Calculated properties

Zn2Ga3N4 (zinc gallium nitride) (Pbam, #55) | r2SCAN | shear modulus G 65 GPa | E-modulus 172 GPa
tungsten triboride (WB3) (P-3m1, #164), (01-11)-oriented surface | r2SCAN | γ_surf 3.34 J m⁻²
GeSiSe3 (Imma, #74), (013)-oriented surface | r2SCAN (remark: perhaps lowered by a distortion) | γ_surf 0.12 J m⁻²
AlRhO3 (aluminum rhodium oxide) (R-3, #148) | HSE06 | highest principal lattice thermal conductivity at 300 K from the Peierls–Boltzmann equation with the HSE06 hybrid functional 32.87 W/(m·K)
TiMnGe (titanium manganese germanide) (P-62m, #189), double counting: fixed, bands: r2scan, kelvin: 600 | r2SCAN+DMFT at 600 K with a fixed double counting (remark: with mostly assumed scattering) | κ_e(600 K) from paramagnetic DMFT 7.3 W/(m·K)
Sc3NiAl3Ge2 (scandium nickel aluminum germanide) (P-62m, #189) | r2SCAN | cell volume per atom 16.9 Å³ per atom
Na8Pd4TeS7 (Cm) | rev-vdW-DF2 | magnetic moment per atom 0.00 μB per atom
YAl3O6 (yttrium aluminum oxide) (C2/c, #15) | r2SCAN | a-axis lattice thermal conductivity at 300 K (r2SCAN, phonon BTE) 7.69 W/(m·K) | κ_lat,b (300 K, BTE, r2SCAN) 7.42 W/(m·K) | κ_ph ∥ c (300 K, BTE, r2SCAN) 9.58 W/(m·K) | phonon mean free path at which the normalized cumulative κ_L reaches 0.5 (BTE with r2SCAN, T = 300 K) 36.9 nm | lattice contribution to the thermal conductivity at 300 K (directional average, single isotope per element, r2SCAN + BTE) 8.31 W/(m·K) | Γ_4ph/Γ_total of heat-carrying phonons at 300 K (r2SCAN, BTE) 3.8 %
BiSrKTeO6 (Pc, #7) | r2SCAN | enthalpy of formation -1.80 eV/atom
Tl3SbS3 (R3m) | r2SCAN+rVV10 | mass per unit volume 7.13 g cm⁻³ | formation energy ΔE_cp relative to the most competing phases -8 meV/atom | E_coh per atom 3.15 eV/atom
PbYMn2Te8 (lead yttrium manganese telluride) (P4mm, #99) | r2SCAN+rVV10 | calculated band gap E_g 0.00 eV
Mg3HgPo4 (Pmn21) | r2SCAN+rVV10 | mass per unit volume 6.25 g cm⁻³ | formation energy ΔE_cp relative to the most competing phases 24 meV/atom | E_coh per atom 2.53 eV/atom
Be12BC5 (P-3m1, #164) | r2SCAN | mass per unit volume 2.39 g cm⁻³ | formation energy ΔE_cp relative to the most competing phases 34 meV/atom | E_coh per atom 5.21 eV/atom | D(E_F) 0.06 per eV per atom
SrCdO2 (strontium cadmium oxide) (R-3m, #166), carriers: electrons, per-atom: 0.1 | r2SCAN | superconducting critical temperature T_c with 0.1 added electrons per atom in r2SCAN 16.9 K | T_c (anisotropic, r2SCAN, 0.1 e⁻/atom doping) 16.7 K | λ (r2SCAN, electron doping of 0.1 e/atom) 1.18 | Allen-Dynes logarithmic average frequency ω_ln for n-type doping of 0.1 carriers per atom, calculated with r2SCAN 16.0 meV
W3Ge (tungsten germanide) (Pm-3n, #223), (110)-oriented surface | r2SCAN | γ_surf 2.30 J m⁻²
zinc-blende magnesium selenide (F-43m, #216) | PBEsol | bulk modulus 47 GPa; vs measured: MgSe (Fm-3m): bulk modulus 62.8 GPa (powder, energy-dispersive X-ray diffraction under pressure)
CdBeS2 (cadmium beryllium sulfide) (I-42d, #122), (102)-oriented surface | r2SCAN+rVV10 | γ_surf 0.67 J m⁻²
YScO3 (Pnma) | r2SCAN, of the electrons alone, at long wavelengths | Δn 0.053 | optical index n 2.085
CoMn5S4 (cobalt manganese sulfide) (Pmm2, #25) | r2SCAN (remark: the magnetic order is undecided) | magnetic moment per atom 0.81 μB per atom
Bi2SbTe (R-3m, #166) | r2SCAN+rVV10 | bulk modulus 57 GPa
Sm3BiO3 (samarium bismuth oxide) (P4_2/mnm, #136), temperature: 300 | Boltzmann equation in r2SCAN | average frequency-normalised phonon broadening at 300 K at the r2SCAN level 14.7 %
ZnBe3Se4 (zinc beryllium selenide) (P6_3mc, #186) | r2SCAN | ε_elec from r2SCAN 5.77
Ti2O3F2 (C2/c, #15), temperature: 300, carriers: holes, doping: 19 | r2SCAN | hole drift mobility along the second-best axis at T = 300 K from AMSET 16 cm² V⁻¹ s⁻¹ | Fröhlich scattering fraction for holes in the impurity-free crystal at 300 K 95 % | hole POP scattering rate at 300 K (undoped crystal) 46.3 per ps | hole drift mobility μ computed using AMSET at a carrier density of 10¹⁹ cm⁻³ and 300 K 15 cm² V⁻¹ s⁻¹ | p-type conductivity at p = 10¹⁹ cm⁻³ and 300 K (AMSET) 25 S/cm | p-type PF_max (AMSET, best axis, 300 K) 16.1 μW/(cm K²)
BaSeF (C2/m, #12), (11-2)-oriented surface | r2SCAN (remark: perhaps lowered by a distortion) | γ_surf 0.24 J m⁻²